With r2SCAN meta-GGA, we obtain for a (100) slab of LiGaSiSe4 [No. 82] an IP of 6.12 eV.
Calculations on YRhSb [P63mc] with r2SCAN meta-GGA yield a heat of formation of -1.06 eV/atom.
With diffusion Monte Carlo on cohesion (with LDA's fixed nodes, against r2SCAN+rVV10), we obtain for CaMgTe2 [No. 166] a ΔE_coh (DMC − DFT) of -0.13 eV/atom.
Calculations on BaCo2SnN2 [Pmmm] with r2SCAN meta-GGA yield a total magnetic moment per atom of 0.00 Bohr magnetons per atom.
In experiments on Cs0.5Li0.5F (C2/c), the volume is 17.88 Å³/atom (diffraction). With r2SCAN meta-GGA, we obtain for ordered Cs0.5Li0.5F [No. 140] a volume per atom of 19.6 Å³ per atom.
With r2SCAN+rVV10, we obtain for FeCrTe5 [No. 58] a heat of formation of -0.16 eV/atom.
Calculations on In2W3N6 [No. 193] (non-spin-polarized) with r2SCAN meta-GGA yield a heat of formation of -0.34 eV/atom.
With r2SCAN+U+rVV10, we obtain for Mn2WO7 [No. 15] a volume per atom of 10.0 Å³ per atom.
Calculations on HfMnNiZn2Ge4 [No. 38] with r2SCAN meta-GGA yield a max. atomic moment of 3.90 μ_B, a volume magnetization μ0M of 0.01 T, an absolute value of the spin polarization at EF of 8 % and an E(lowest non-FM order) − E(FM) of -40 meV per magnetic atom.
With HSE06 hybrid DFT, we obtain for Cu4VO4 [P21/m] a calculated direct band gap of 2.16 eV and a ρ of 6.09 g/cc.
With r2SCAN+rVV10, we obtain for the (0001) surface of TlSbS2 [R-3m] a surface energy per unit area of 0.34 J/m2.
With r2SCAN+rVV10, we obtain for Au3IrOF4 [Cmme] (remark: the magnetic order is undecided) a max. atomic moment of 0.36 μ_B, a volume magnetization μ0M of 0.07 T, an absolute value of the spin polarization at EF of 68 % and an E(lowest non-FM order) − E(FM) of 0.0 meV per magnetic atom.
Calculations on BaY2SnSe6 [No. 2] with r2SCAN meta-GGA yield a ρ of 4.48 g/cc, an energy relative to the most stable decomposition products of 57 meV atom⁻¹ and an atomisation energy per atom of 4.56 eV/atom.
Calculations on NaMgAlIrO6 [No. 146] with HSE06 hybrid DFT yield a calculated direct band gap of 1.95 eV.
Calculations on MoMnC [No. 33] (double counting: fixed, bands: pbesol, kelvin: 600) with PBEsol+DMFT at 600 K with a fixed double counting, paramagnetic yield an Eg (DMFT, paramagnetic) of 0.0 eV, a max. long-lived local moment mz (DMFT, PM phase) of 2.05 μ_B and a largest equal-time local moment ⟨m_z²⟩^(1/2) from dynamical mean-field theory (DMFT) of 2.73 μ_B.
Calculations on Ba2BiCoO5 [Ima2] with r2SCAN+U yield a max. atomic moment of 2.72 μ_B, a volume magnetization μ0M of 0.00 T and an E(lowest non-FM order) − E(FM) of -6 meV per magnetic atom.
With r2SCAN meta-GGA, we obtain for a (0001) slab of copper(I) hydride (CuH) [No. 186] (remark: may be polar) a surface energy per unit area of 0.54 J/m2.
Calculations on CuAu-ordered In0.5Al0.5As with r2SCAN+rVV10 yield a total magnetic moment per atom of 0.00 Bohr magnetons per atom.
With r2SCAN+U, we obtain for FeSc2GaO6 [Ibca] a max. atomic moment of 3.98 μ_B, a volume magnetization μ0M of 0.00 T and an E(lowest non-FM order) − E(FM) of -9.5 meV per magnetic atom.
With r2SCAN+rVV10, we obtain for Bi3GaTe6 [P3m1] a total magnetic moment per atom of 0.00 Bohr magnetons per atom.
With r2SCAN+rVV10, we obtain for Ga2RuOS2 [P21] a ρ of 5.23 g/cc, an energy relative to the most stable decomposition products of 207 meV atom⁻¹ and an atomisation energy per atom of 4.51 eV/atom.
With r2SCAN meta-GGA, we obtain for Fe2MoO6 [No. 160] a calculated direct band gap of 1.55 eV.
With r2SCAN, at 300 K with vibrations, we obtain for Nb6BiSb [Pm-3] a vibrationally corrected r²SCAN volume at 300 K of 18.93 Å³ per atom.
With r2SCAN meta-GGA, we obtain for the (310) surface of A15 Nb3Si [Pm-3n] a surface energy per unit area of 2.28 J/m2.